Computed values

trigonal InGaNAs(11$\bar{2}$0) surface in P3m1, No. 156, 7.5 Å film by r2SCAN -> EA 4.46 eV
cubic TiTaW$_{2}$(110) surface in F$\bar{4}$3m, No. 216, 6.7 Å film by N12 -> workfunction 4.44 eV
double perovskite Ba$_{2}$NiMoO$_{6}$ in Fm$\bar{3}$m, No. 225 by MACE-MPA-0 (machine-learned potential) -> volume 13.7 Å^3/atom [measured: volume 13.03 Å³/atom (diffraction)]
tetragonal BaCo$_{6}$As$_{4}$(101) surface in I4/mmm, No. 139, 7.4 Å film by PBEsol -> near-Fermi-level density of states (DOS, window half-width ≈ 0.2 eV) 0.957 states/eV per atom, near-E$_{F}$ spin polarization -24.66 %, highest spin magnetic moment among all atomic sites 0.873 Bohr magnetons
tetragonal BiTeS$_{2}$O in P4/nmm, No. 129, neutral Bi vacancy, 40-atom cell by LDA -> near-Fermi-level density of states (DOS, window half-width ≈ 0.4 eV) 0.257 states/eV per atom
tetragonal V$_{3}$Cr$_{5}$(110) surface in P4/mmm, No. 123, 10.1 Å film by MS-B86bl (remark: doubtful: it includes the strain energy of another functional's geometry) -> surface energy γ 3.25 J m-2
Mg2AgGaS4 in I-42m, (100) surface, 14.2 Å film by LAK (remark: doubtful: it includes the strain energy of another functional's geometry) -> surface energy γ 1.00 J m-2
Hf$_{2}$ZrTiSe$_{8}$, atomically thin sheet by LDA -> theoretical largest eigenvalue gap in the neighborhood of the Fermi level 0.270 eV, theoretical energy of the lowest unoccupied state relative to the highest occupied state 0.270 eV
LaZrCu in Cmcm, (001) surface, 9.9 Å film by HSE06 -> workfunction 3.36 eV
trigonal LiRaFeF$_{6}$(11$\bar{2}$0) surface in P312, No. 149, 8.0 Å film by PBEsol -> surface energy γ 0.50 J m-2
BaPd4Bi2 in P42/mnm by r2SCAN -> lattice parameter along the a axis 8.655 Å, cell length c 4.189 Å
ScNi6P4 in P-6m2 by mTASK -> near-Fermi-level density of states (DOS, window half-width ≈ 0.4 eV) 0.451 states/eV per atom
Nb3Se in Pm-3n by GFN1-xTB (tight binding) -> near-Fermi-level density of states (DOS, window half-width ≈ 0.4 eV) 2.518 states/eV per atom
Zr$_{3}$NbPd$_{2}$, slab model of the (110) surface, about 10 Å thick ({110} on the underlying cubic axes), with Pt for the outermost Pd by HISS -> theoretical band gap 0.00 eV
triclinic Ga$_{8}$TeSe$_{3}$S$_{4}$ in P1, No. 1, Br incorporated on the Se sublattice (site 2 of 3), 1 in 6 by r2SCAN+D4+SOC (remark: doubtful: it includes the strain energy of another functional's geometry) -> substitution energy E$_{sub}$ 1.15 eV
orthorhombic Ti$_{5}$In$_{6}$ in Immm, No. 71 by PET-OMat-S (machine-learned potential) -> ΔH$_{f}$ -0.09 eV atom⁻¹